Benchmark for Ni20B6Sn3 (Fm-3m)

Lattice constant a
- calculated, r2SCAN: 10.59 Å
- calculated, PBE: 10.67 Å
- measured: 10.598 Å (diffraction)

Volume
- calculated, PBE: 10.46 Å³/atom
- calculated, PET-OMat-S (machine-learned potential): 10.47 Å³/atom
- calculated, PBEsol: 10.14 Å³/atom
- calculated, r2SCAN: 10.21 Å³/atom
- measured: 10.26 Å³/atom (diffraction)